Computed values

GeSc2S2Te2 (I-4m2) (on the lattice of GeAs2S2Te2) was studied in GGA-PBE, where its mean distance to the nearest neighbour equals 2.689 Å and its mean distance from the Sc site to its 6 nearest neighbours equals 2.791 Å.

NaH2OCl (Cmcm) (pressure: 4.5 GPa) was studied in HSE06@PBE, where its computed band gap equals 7.14 eV.

HfSiO4 (F-43m) was studied in GGA-PBEsol, where its volume equals 22.8 Å³ per atom. When HfSiO4 (I41/amd) is measured, the volume is 10.73 Å³/atom (diffraction).

Within revPBE+D3, CdZnO2 (P3m1) (+1.5% biaxial strain in the (10-10) plane) is found to have an energy relative to the unstrained cell of 2.663 meV/atom and a mean in-plane stress, positive in tension of 2.020 GPa.

Within HSE03, AlSc4N5 (C2/m) is found to have a computed smallest direct gap of 2.207 eV.

Within PBEsol+D3(BJ), Hf4Se3S5 (Cm) (Cm order with 58% unlike pairs) is found to have a volume of 21.2 Å³ per atom.

Within GGA-PBE, paraelectric NbLiO3 (R-3c) is found to have a lattice constant a of 5.222 Å, a lattice constant c of 13.78 Å, a density of 4.525 g/cm³ and a mean distance to the nearest neighbour of 1.989 Å. As measured, it has a = 5.138, c = 13.499 Å (diffraction). As measured, NbLiO3 (R3c) has a density of 4.64 g/cm³ (298 K).

Within RPBE, Ti3TaSi4 (Pmmm) (pressure: 4.5 GPa) is found to have a density of states within about 0.2 eV of the Fermi level of 0.569 states/eV per atom.

Within MACE-MPA-0 (machine-learned potential), LiTaO3 (R-3) (R3 order with 57% unlike pairs) is found to have an energy relative to the R3c order of 141.1 meV/atom.

Ga2PSb (P3m1) (lattice parameters set to In2PSb values) was studied in PET-OMAD-S (machine-learned potential), where its shear modulus (Hill average) equals 24.46 GPa, its Young's modulus (Hill average) equals 51.63 GPa, its elastic constant C11 equals 52.22 GPa, its elastic constant C12 equals 6.58 GPa, its elastic constant C13 equals -1.15 GPa and its elastic constant C33 equals 61.11 GPa.

Within SevenNet-l3i5+D3(BJ) (machine-learned potential), GaNO4 (I-4) is found to have a bulk modulus of 51 GPa.

SnSi5Ge6 (C2) (+2% biaxial strain in the (010) plane) was studied in GGA-PBEsol, where its lattice constant a equals 12.83 Å, its lattice constant b equals 5.535 Å, its lattice constant c equals 8.131 Å, its density equals 4.213 g/cm³, its mean distance to the nearest neighbour equals 2.432 Å and its shortest distance from Si to its first shell of neighbours equals 2.410 Å.